Simulation summary

RbMg4PAs2 [P4/mmm]
functional: evGW0@r²SCAN
calculated smallest direct gap: 2.205 eV

fluorite-type LuH2 [Fm-3m]
functional: r2SCAN
lowest optical phonon at the zone centre (negative if imaginary): 976.9 cm⁻¹
electron-phonon coupling constant λ: 0.325
electrons' mean free path at 300 K: 10.27 nm

ordered Sr0.5Ca0.5Cd [Amm2]
functional: PET-OMat-S (machine-learned potential)
volume: 33.2 Å³/atom

ordered Sn0.5Si0.5S2 [I-4]
functional: r2SCAN
hole mass (harmonic mean over directions): 0.909 m_e

CaLaPd2As2 [P-3m1]
functional: HSE06
remark: without LO-TO splitting
highest zone-center phonon: 221 cm-1

CrLi8 [I4/mmm], lattice parameters set to CrAu8 values
functional: AM05
magnetic moment: 0.56 μB/atom

MgZr3P [Pm-3m]
functional: MACE-MPA-0 (machine-learned potential)
remark: without LO-TO splitting
highest zone-center phonon: 465 cm-1

CsK2RbAu2P2 [Pm], -1% biaxial strain in the (001) plane
functional: PET-MAD-S 1.6 (machine-learned potential)
volume: 30.5 Å³/atom

Hf2TiSnS4Se4 [C2/m]
functional: r²SCAN+D3(BJ)
formation energy: -1.28 eV/atom

ordered Sn0.2Si0.8 [R-3m]
functional: PET-OMat-S (machine-learned potential)
mean lattice thermal conductivity at 300 K: 35.95 W/(m K)
lattice thermal conductivity across the c axis at 300 K: 44.65 W/(m K)
lattice thermal conductivity along the c axis at 300 K: 18.56 W/(m K)
mean lattice thermal conductivity at 300 K with a single isotope of each element: 39.36 W/(m K)

In3AsO4 [P63]
functional: r2SCAN
elastic Debye temperature: 190.4 K

Mo2Pd5Ir [Amm2]
functional: HSE06
remark: without LO-TO splitting
highest zone-center phonon: 239 cm-1

KSe [P-6m2]
functional: PBEsol
remark: without LO-TO splitting
highest zone-center phonon: 226 cm-1

ZrWSe2Te2 [P3m1]
functional: rVV10
volume: 26.0 Å³/atom

Re4S5Se3 [P3m1]
functional: rVV10
density of states within about 0.4 eV of the Fermi level: 0.951 states/eV per atom

CsRb2Au3As2 [R-3m]
functional: evGW0@r²SCAN
calculated smallest direct gap: 1.906 eV

Pt2Si3 [P63/mmc]
functional: HSEsol
volume: 15.5 Å³/atom

NbV2C [Cmcm]
functional: PBEsol
elastic Debye temperature: 664.4 K

Ge2Se3 [R-3m]
functional: r²SCAN+rVV10
lattice constant a: 3.729 Å
lattice constant c: 27.55 Å
density: 5.737 g/cm³
mean distance to the nearest neighbour: 2.603 Å

LaPtN [P42/mmc]
functional: MACE-MPA-0 (machine-learned potential)
remark: without LO-TO splitting
highest zone-center phonon: 675 cm-1

Cs2LiSb [F-43m]
functional: MACE-MPA-0 (machine-learned potential)
volume: 39.4 Å³/atom

ordered Ge0.25Si0.75 [P-4m2], under uniaxial strain of +0.8% in the [100] direction
functional: r²SCAN-L
volume: 20.8 Å³/atom

MoO3-II [P21/m]
functional: r²SCAN+rVV10
lattice constant a: 3.907 Å
lattice constant b: 3.677 Å
lattice constant c: 7.075 Å
density: 4.839 g/cm³
mean distance to the nearest neighbour: 1.755 Å
β of the conventional cell: 103.6 °
experiment: a = 3.954, b = 3.687, c = 7.095 Å (on the paper's own axes); MoO3 (orthorhombic, Pnma): density 4.69 g/cm³

Sn3InO [Pm-3m]
functional: HSE06
volume: 22.9 Å³/atom

Hf2Ga [I4/mmm], lattice parameters set to Ti2Ga values
functional: N12
calculated band gap: 0.00 eV
experiment: unstrained Hf2Ga (C16 (Al2Cu type), I4/mcm): band gap 0 eV (a metal, no gap)

Pd2Sn3 [P-3m1], lattice parameters set to Pd2Ga3 values
functional: SG4
remark: without LO-TO splitting
highest zone-center phonon: 279 cm-1

ScIr2Ga [Fm-3m]
functional: PBEsol
lowest optical phonon at the zone centre (negative if imaginary): 155.7 cm⁻¹

Cs2CdCl3I [I4mm]
functional: LDA
lowest optical phonon at the zone centre (negative if imaginary): 36.70 cm⁻¹

HfRuGa5 [P4/mmm]
functional: HSE06
remark: without LO-TO splitting
highest zone-center phonon: 277 cm-1

Al3BP3As [Pmm2], (001) plane strained biaxially by +1.5%
functional: r2SCAN
energy relative to the unstrained cell: 4.151 meV/atom
mean in-plane stress, positive in tension: 2.328 GPa

ordered YSc0.5In0.5N2 [P4/mmm], (001) plane strained biaxially by -1.5%
functional: MACE-MPA-0 (machine-learned potential)
remark: without LO-TO splitting
highest zone-center phonon: 468 cm-1

In5N2PSb2 [Cm]
functional: SevenNet-l3i5 (machine-learned potential)
bulk modulus: 59 GPa